DFT results

r²SCAN+rVV10+SOC gives Pb2Ge3C (Cm) (at 2 GPa) an atomic volume of 22.9 Å3/atom.
r2SCAN predicts that monoclinic HfBaP2O8 (C2/m, no. 12) (-0.75% strain applied along the [001] axis) has an atomic volume of 14.9 Å3/atom.
r2SCAN predicts that Ta2V5 (I4/mmm) has an atomic volume of 14.7 Å3/atom.
HSE06 gives LaFeMnSi2 (I-4m2) (remark: doubtful) an atomic volume of 18.6 Å3/atom.
PBEsol gives tetragonal IrCsRb2Cl6 (I4/m, no. 87) an atomic volume of 31.4 Å3/atom.
PET-MAD-S 1.6+D3(BJ) (machine-learned potential) predicts that rhombohedral Mg4KSb3 (R-3m, no. 166) has an atomic volume of 29.4 Å3/atom.
GFN1-xTB (tight binding) predicts that trigonal W3SSe5 (P3m1, no. 156) has an atomic volume of 17.7 Å3/atom.
In experiments on WP (Pnma), the volume is 14.39 Å³/atom (diffraction). r²SCAN-L gives hexagonal WP (P6_3/mmc, no. 194) (initial structure: wurtzite) an atomic volume of 17.9 Å3/atom.
WC gives KAlSbH (R3m) (-1% biaxial strain in the (0001) plane) an atomic volume of 25.3 Å3/atom.
PBEsol predicts that AgGaPH (P3m1) has an atomic volume of 15.2 Å3/atom.
PBEsol predicts that orthorhombic In3Al2N5 (Imm2, no. 44) has an atomic volume of 13.3 Å3/atom.
r2SCAN gives hexagonal Ta6Ge2P (P-62m, no. 189) an atomic volume of 16.3 Å3/atom.
r2SCAN predicts that hexagonal AgCuLa2Ge2 (P-6m2, no. 187) has an atomic volume of 23.2 Å3/atom.
Experiment gives VF5 (Pnma) a volume of 14.16 Å³/atom (diffraction). r²SCAN+D3(BJ) predicts that tetragonal VF5 (P4/n, no. 85) (remark: doubtful: two programs disagree under rVV10) has an atomic volume of 13.4 Å3/atom.
In the lab, unstrained BeO (P63mc) shows a volume of 6.90 Å³/atom (diffraction). MS2 gives cubic BeO (F-43m, no. 216) (under biaxial strain of +1% in the (110) plane) an atomic volume of 6.9 Å3/atom.
LDA predicts that CuGaSn (F-43m) has an atomic volume of 18.0 Å3/atom.